Q: What does WC give for orthorhombic Ta5Cu (space group Cmmm, No. 65)?
A: The DOS near E_F (about ±0.2 eV) is 0.712 states/eV per atom.

Q: What does DFT-HSE06 give for monoclinic TaNb3 (space group P2/m, No. 10)?
A: The DOS near E_F (about ±0.2 eV) is 1.209 states/eV per atom and the average electron speed at the Fermi level is 4.522 10⁵ m/s.

Q: What does LAK give for hexagonal CdYAl (space group P63/mmc, No. 194)?
A: The DOS near E_F (about ±0.2 eV) is 0.580 states/eV per atom.

Q: What does r2SCAN+SOC give for ScPt2Ag (space group I4/mmm) (on the lattice of ScPt2Zn)?
A: The DOS near E_F (about ±0.2 eV) is 0.277 states/eV per atom and the average electron speed at the Fermi level is 6.548 10⁵ m/s.

Task: estimate the DFT-PBEsol result for cubic MgRhAgGa (space group F-43m, No. 216).
Answer: DOS near E_F (about ±0.2 eV) 0.454 states/eV per atom, average electron speed at the Fermi level 7.276 10⁵ m/s, shear modulus (VRH average) 30.25 GPa, Young's modulus (Voigt–Reuss–Hill average) 84.20 GPa, C11 139.7 GPa and C12 124.4 GPa

Q: What does LAK give for tetragonal Ti2CuAs4 (space group P-4m2, No. 115)?
A: The DOS near E_F (about ±0.2 eV) is 0.311 states/eV per atom.

Task: estimate the rSCAN result for ZrC2 (space group P6/mmm).
Answer: DOS near E_F (about ±0.2 eV) 0.293 states/eV per atom and average electron speed at the Fermi level 8.633 10⁵ m/s

Q: What does r2SCAN+D3(BJ) give for orthorhombic Mo2W3C5 (space group Amm2, No. 38) (at the lattice parameters of Ta2W3C5)?
A: The DOS near E_F (about ±0.2 eV) is 0.171 states/eV per atom.

Task: estimate the WC result for tetragonal Sc2RuPt (space group P4/mmm, No. 123).
Answer: DOS near E_F (about ±0.2 eV) 0.255 states/eV per atom

Q: What does rev-vdW-DF2 give for MoWAu8 (space group Cmmm)?
A: The DOS near E_F (about ±0.2 eV) is 0.517 states/eV per atom.

Task: estimate the optB86b-vdW+SOC result for MoRu (space group Pm-3m).
Answer: DOS near E_F (about ±0.2 eV) 2.097 states/eV per atom, max. atomic spin moment m_s 0.250 μB and maximum absolute local orbital moment 0.005 μB

Task: estimate the rVV10 result for hexagonal TiSeTe (space group P63mc, No. 186) (at the lattice parameters of ZrSeTe).
Answer: DOS near E_F (about ±0.2 eV) 0.554 states/eV per atom

Q: What does optB86b-vdW give for fluorite-type nickel disilicide (under biaxial strain of -2.25% in the (110) plane)?
A: The DOS near E_F (about ±0.2 eV) is 0.299 states/eV per atom, the average electron speed at the Fermi level is 6.549 10⁵ m/s, the orientationally averaged unscreened plasma frequency is 5.685 eV, the direction-averaged ρλ is 12.25 10⁻¹⁶ Ω m², the energy relative to the unstrained structure is 9.515 meV per atom and the average in-plane normal stress (+ tensile, − compressive) is -5.239 GPa.
Measurements on unstrained NiSi2 (Fm-3m) find a plasma energy of 4.6 eV.

Q: What does WC give for ScPd2 (space group Fddd)?
A: The DOS near E_F (about ±0.2 eV) is 0.484 states/eV per atom.

Task: estimate the HISS result for hexagonal Y4C2SbP (space group P-6m2, No. 187).
Answer: DOS near E_F (about ±0.2 eV) 0.230 states/eV per atom

Q: What does DFT-PBEsol give for hexagonal YNiAs (space group P63/mmc, No. 194)?
A: The DOS near E_F (about ±0.2 eV) is 0.438 states/eV per atom, the shear modulus (VRH average) is 57.63 GPa, the Young's modulus (Voigt–Reuss–Hill average) is 149.0 GPa, the Voigt-Reuss-Hill Poisson ratio ν_VRH is 0.292, the longitudinal wave speed c_L in a polycrystal is 5.307 km/s and the v_t (polycrystal) is 2.874 km/s.

Q: What does DFT (LDA) give for tetragonal Cr2Mn3Al (space group P4/mmm, No. 123) (+3% (001) biaxial strain, out-of-plane dimension fixed)?
A: The DOS near E_F (about ±0.2 eV) is 0.781 states/eV per atom, the energy relative to the unstrained structure is 36.95 meV per atom and the average in-plane normal stress (+ tensile, − compressive) is 17.26 GPa.

Task: estimate the DFT-PBEsol result for hexagonal CaRh3Sn2 (space group P6mm, No. 183) (remark: doubtful).
Answer: DOS near E_F (about ±0.2 eV) 0.500 states/eV per atom

Q: What does optB88-vdW give for rhombohedral Lu5N4 (space group R-3m, No. 166)?
A: The DOS near E_F (about ±0.2 eV) is 0.296 states/eV per atom.

Task: estimate the DFT (LDA) result for tetragonal Mg2ScSn (space group P4/mmm, No. 123) (under 6 GPa pressure).
Answer: DOS near E_F (about ±0.2 eV) 0.351 states/eV per atom and average electron speed at the Fermi level 6.494 10⁵ m/s

Task: estimate the HISS result for Ca3MgO (space group Pm-3m) (on the lattice of Ba3MgO).
Answer: DOS near E_F (about ±0.2 eV) 0.389 states/eV per atom

Task: estimate the r2SCAN+rVV10 result for tetragonal TiPt5P (space group P4/mmm, No. 123).
Answer: DOS near E_F (about ±0.2 eV) 0.568 states/eV per atom

Q: What does AM05 give for monoclinic PbSiGe2 (space group C2/m, No. 12) (+3% axial strain along [010] at fixed cross-section)?
A: The DOS near E_F (about ±0.2 eV) is 0.079 states/eV per atom.

Q: What does r2SCAN-L give for tetragonal W2SiP (space group P4mm, No. 99)?
A: The DOS near E_F (about ±0.2 eV) is 0.283 states/eV per atom and the average electron speed at the Fermi level is 6.224 10⁵ m/s.